| Formula | Symmetry | Case | observed | Functional | Remark | Result |
|---|---|---|---|---|---|---|
| ε-Ti2N | P42/mnm | +0.8% uniaxial strain along [110] | - | PBEsol | - | electron-phonon coupling constant λ 0.324; electrons' mean free path at 300 K 6.209 nm |
| rocksalt gallium monotelluride | Fm-3m | - | - | PBE+D3(BJ) | - | density of states within about 0.2 eV of the Fermi level 0.392 states/eV per atom; mean Fermi velocity 11.59 10⁵ m/s |
| copper indium oxide | R-3m | using the CuRhO2 cell parameters | - | PBEsol | doubtful | hole mass (harmonic mean over directions) 1.831 m_e |
| antifluorite dimagnesium stannide | - | - | highest zone-centre phonon = 221 cm⁻¹ (antifluorite, ceramic, 300 K, Raman spectroscopy) | PBEsol | without LO-TO splitting | highest zone-center phonon 215 cm-1 |
| BeH2 | P3121 | - | - | PBEsol | - | elastic constant C33 89.46 GPa; elastic constant C44 36.71 GPa; longitudinal speed of sound in a polycrystal 8.780 km/s; transverse speed of sound in a polycrystal 5.507 km/s; elastic Debye temperature 933.0 K |
| Ga2AlBN4 | P-42m | biaxial ε∥ = +0.75%, (001) plane | - | rev-vdW-DF2 | - | calculated smallest direct gap 2.829 eV |
| K2AgP (potassium silver phosphide) | Cmcm | - | - | PBEsol | - | shear modulus (Hill average) 12.78 GPa; Young's modulus (Hill average) 32.80 GPa; Poisson's ratio (Hill average) 0.283; longitudinal speed of sound in a polycrystal 3.583 km/s; transverse speed of sound in a polycrystal 1.971 km/s |
| AlB2-type YB2 | P6/mmm | -1.5% biaxial strain in the (10-10) plane | unstrained YB2 (P6/mmm): volume = 11.98 Å³/atom (diffraction) | PET-MAD-S 1.6 (machine-learned potential) | - | volume 11.9 Å³/atom |